First-principles data

Crystal	Space group	System	experiment	Functional	Volume [Å³ per atom]
chalcopyrite CuAlSe2	I-42d	-1.5% biaxial strain in the (100) plane	unstrained CuAlSe2 (I-42d): volume = 21.54 Å³/atom (diffraction)	r2SCAN	21.3
Zn2MgO3	I-4m2	-	-	PET-OMat-S (machine-learned potential)	12.3
CSe2	R-3c	-	-	HSE06+D3	34.2
B5AlP5As	P3m1	ε_[11-20] = -3%, uniaxial	-	PET-OMat-S (machine-learned potential)	13.1